DFT results

VGaO4 (space group Cmcm)
functional: LC-ωPBE
calculated minimum direct band gap: 10.37 eV

ZrAl2ZnN4 (space group Pm)
functional: DFT (LDA)
calculated minimum direct band gap: 2.695 eV

ZrGeO4 (space group Cmmm), -2.25% biaxial strain in the (010) plane
functional: DFT-HSE06
calculated minimum direct band gap: 3.340 eV

ilmenite SnZnO3
functional: QSGW
calculated minimum direct band gap: 4.727 eV
lab value: band gap 3.7 eV (powder, optical absorption)

PtHf2Se3STe2 (space group Cm), +3% (001) biaxial strain, out-of-plane dimension fixed
functional: M05
calculated minimum direct band gap: 2.055 eV

GeSi2 (space group I4_1/amd), P = 1 GPa
functional: TPSSh
calculated minimum direct band gap: 1.006 eV

ceria (CeO2), [001]–[110] shear strain: +4.5%
functional: WC
calculated minimum direct band gap: 2.032 eV
lab value: unstrained CeO2 (fluorite, Fm-3m): smallest direct gap 3.37 eV (powder, diffuse reflectance)

SiO2 (space group P2_1), P = 16 GPa
functional: DFT-r2SCAN
calculated minimum direct band gap: 6.883 eV
lab value: SiO2 (P42/mnm) at ambient pressure: optical gap 8.75 eV (single crystal, 290 K, optical absorption threshold)

4H-ZnS (space group P6_3mc), uniaxial [0001] strain of +1%
functional: vdW-DF
calculated minimum direct band gap: 2.087 eV
lab value: unstrained ZnS (4H, P63mc): band gap 3.85 eV

MgHgS2 (space group P-4m2), -3% uniaxial strain along [100]
functional: DFT-r2SCAN
calculated minimum direct band gap: 1.442 eV

CuBaSi2P3 (space group P2_1/m)
functional: DFT-PBEsol
calculated minimum direct band gap: 0.851 eV

ordered Cd0.25Zn0.75Se0.75Te0.25 (space group Pmm2), uniaxial [010] strain of +2.4%
functional: DFT (LDA)
calculated minimum direct band gap: 0.708 eV

Al2CuAgSe4 (space group I-42m)
functional: HISS+SOC
calculated minimum direct band gap: 2.233 eV
harmonic mean of the directional hole effective masses: 0.424 m₀

YLaO4 (space group Cm), with the lattice vectors of LuYO4
functional: vdW-DF-cx
calculated minimum direct band gap: 3.802 eV

Pb3ZnTe4 (space group R3m)
functional: DFT-HSE06
calculated minimum direct band gap: 1.574 eV
harmonic mean of the directional hole effective masses: 0.435 m₀

ordered TiSi0.5Ge1.5 (space group P3m1)
functional: DFT-HSE06
calculated minimum direct band gap: 0.866 eV

TaRbAs2 (space group I-42d), with the lattice vectors of KTaAs2
functional: HSEsol
calculated minimum direct band gap: 0.929 eV

HgCN2 (space group P2_1/c), under uniaxial strain of +2.4% in the [001] direction, other dimensions fixed
functional: DFT (LDA)
calculated minimum direct band gap: 2.179 eV

Sr3AsBi (space group Pmmn)
functional: rev-vdW-DF2
calculated minimum direct band gap: 0.685 eV

ordered Cs0.5K0.5AgTe (space group P-3m1), with the lattice vectors of CsKNa2Te2
functional: DFT-HSE06
calculated minimum direct band gap: 1.454 eV

SnGa4O8 (space group C2/m)
functional: B3LYP
calculated minimum direct band gap: 4.351 eV

AcSBr (space group P4/nmm), under uniaxial strain of +2.4% in the [001] direction, other dimensions fixed
functional: DFT-PBEsol
calculated minimum direct band gap: 3.362 eV

stannite Cu2ZnGeS4 (space group I-42m)
functional: r²SCANh
calculated minimum direct band gap: 1.538 eV
lab value: band gap 2.25 eV (stannite, 300 K, direct)

ordered AgGaS0.5Te1.5 (space group C2), P = 1.5 GPa
functional: DFT-HSE06
calculated minimum direct band gap: 1.470 eV

ordered In0.25Al0.25Ga0.5Sb (space group Amm2)
functional: DD-r²SCANH
calculated minimum direct band gap: 0.755 eV

SiP (space group R3m)
functional: mTASK
calculated minimum direct band gap: 2.890 eV
lab value: SiP (Cmc21): band gap 1.71 eV

ordered Hg0.5Mg0.5Se (space group Pmc2_1), (001)-plane biaxial strain: +3.6%
functional: r²SCAN0
calculated minimum direct band gap: 2.268 eV

rock-salt ZnO (space group Fm-3m)
functional: HISS
calculated minimum direct band gap: 5.108 eV
lab value: ZnO (P63mc): band gap 3.2 eV (bulk)

AlCd2AgTe4 (space group I-42m), +3% (001) biaxial strain, out-of-plane dimension fixed
functional: DFT-PBEsol
calculated minimum direct band gap: 0.644 eV

Al3Ga2InSb6 (space group P3m1)
functional: PBEsol+D3(BJ)
calculated minimum direct band gap: 0.219 eV

ordered AgAlS0.5Se1.5 (space group C2)
functional: HSE12
calculated minimum direct band gap: 2.852 eV

Ca2BaAs2 (space group P-3m1)
functional: DFT-HSE06
calculated minimum direct band gap: 2.250 eV